First-principles data

HgInGaTe4 in I-4, +0.75% biaxial strain in the (001) plane by HSE06@PBE => calculated smallest direct gap 1.170 eV
Cd2Sn2S3Se in Cm, at 2 GPa by WC (remark: doubtful: the gap is so narrow that the bands may be crossed or inverted) => calculated smallest direct gap 0.562 eV
RbCdF₃ (rubidium cadmium trifluoride) in Pm-3m, no. 221, -2.25% biaxial strain in the (110) plane by DFT-r2SCAN => calculated smallest direct gap 5.099 eV
α-cesium chloride in Pm-3m, no. 221, +1.5% biaxial strain in the (110) plane, other dimensions held by GW (G0W0 from PBE) => calculated smallest direct gap 7.362 eV; vs measured: unstrained CsCl (CsCl type, Pm-3m): band gap = 8.3 eV (mostly low-temperature values)
SnSiO4 in P2, on the lattice of TiSiO4 by r2SCAN0 => calculated smallest direct gap 5.702 eV
wurtzite ZnO in P63mc by DFT-PBE => calculated smallest direct gap 0.734 eV; vs measured: band gap = 3.2 eV (300 K)
SnPtS₄, atomically thin sheet by DFT-PBEsol => calculated smallest direct gap 1.718 eV
KSn₃P₃ in Pnma, no. 62, -1.2% uniaxial strain along [010] by DFT-PBEsol => calculated smallest direct gap 1.206 eV
ordered GaP₀.₈As₀.₂ in Cm, no. 8 by DFT-r2SCAN => calculated smallest direct gap 2.009 eV; vs measured: GaP0.8As0.2 (alloy, F-43m): smallest direct gap = 2.44 eV (polycrystal, 1e+17 carriers per cm³, 300 K, electroreflectance)
ordered W₀.₂₅Mo₀.₇₅Se₂ in P-6m2, no. 187, +1.5% shear strain between [0001] and [11-20] by PBE0 => calculated smallest direct gap 2.570 eV
Mg₃S₂Se in P-3m1, no. 164, +1% biaxial strain in the (11-20) plane by HSE06@PBE => calculated smallest direct gap 3.933 eV
Sr₃Si₂P₄ in C2/c, no. 15, on the lattice of Sr3Si2As4 by DFT (LDA) => calculated smallest direct gap 1.183 eV
LiBaLaTeO₆ in F-43m, no. 216, at 8 GPa by HSE06@PBE => calculated smallest direct gap 5.817 eV
ZrWO5 in I4mm by RPBE => calculated smallest direct gap 1.476 eV
As₂O₅ (diarsenic pentoxide) in Fdd2, no. 43 by HSE06@PBE => calculated smallest direct gap 4.045 eV
ordered Cd₀.₅Zn₀.₅Te in P3m1, no. 156, -0.8% biaxial strain in the (0001) plane by DFT-PBEsol => calculated smallest direct gap 0.772 eV
cubic double perovskite Cs₂NaBiF₆ by WC => calculated smallest direct gap 5.101 eV
AuAg₅Cl₆ in R3, no. 146 by DFT-PBE => calculated smallest direct gap 1.029 eV
ScLaAl₂O₆ in P-3m1, no. 164 by DFT-HSE06 => calculated smallest direct gap 5.435 eV
ordered Sc₀.₂₅Al₀.₇₅N in Pm-3m, no. 221, +1% uniaxial strain along [110] by GLLB-SC => calculated smallest direct gap 4.087 eV
ordered W₀.₅Mo₀.₅O₃ in P2₁, no. 4, -2% biaxial strain in the (001) plane by PBE0@PBE => calculated smallest direct gap 3.695 eV
ZrSnSe4, sheet by HSEsol (remark: doubtful: the gap is so narrow that the bands may be crossed or inverted) => calculated smallest direct gap 0.817 eV
tetragonal perovskite potassium niobium oxide by GW (G0W0 from LDA) => calculated smallest direct gap 3.874 eV
Ge₃Hf₃N₈ in P-6, no. 174 by HSE06@PBE => calculated smallest direct gap 2.908 eV
W₃ZrS₄Se₄ in P-6m2, no. 187 by GFN1-xTB (tight binding) (remark: doubtful: it relaxed to a cell whose proportions differ from the given one's by over 8%) => calculated smallest direct gap 0.449 eV
NaO (sodium peroxide) in P-62m, no. 189 by r2SCAN+rVV10 => calculated smallest direct gap 2.898 eV
Pb2TiSnO6 in Pmm2, +1% biaxial strain in the (010) plane by DFT-PBE => calculated smallest direct gap 1.810 eV
Sn₂SO₅ in C2/m, no. 12 by HSE06@PBE => calculated smallest direct gap 3.900 eV
Ga₂AlN₃ in P3m1, no. 156, P3m1 order with 33% unlike pairs by SCAN => calculated smallest direct gap 3.008 eV; vs measured: Ga2AlN3 (alloy, P63mc): band gap = 4.09 eV (film, photoluminescence peak)
InGa6Sb7 in R3m by DFT-r2SCAN (remark: doubtful: the gap is so narrow that the bands may be crossed or inverted) => calculated smallest direct gap 0.084 eV
Cd4SeSTe2 in Pm by DFT-r2SCAN => calculated smallest direct gap 0.560 eV
ordered Ge₀.₆₂₅Si₀.₃₇₅ in P3m1, no. 156, -2.4% uniaxial strain along [11-20], other dimensions held by PBEsol0 => calculated smallest direct gap 1.635 eV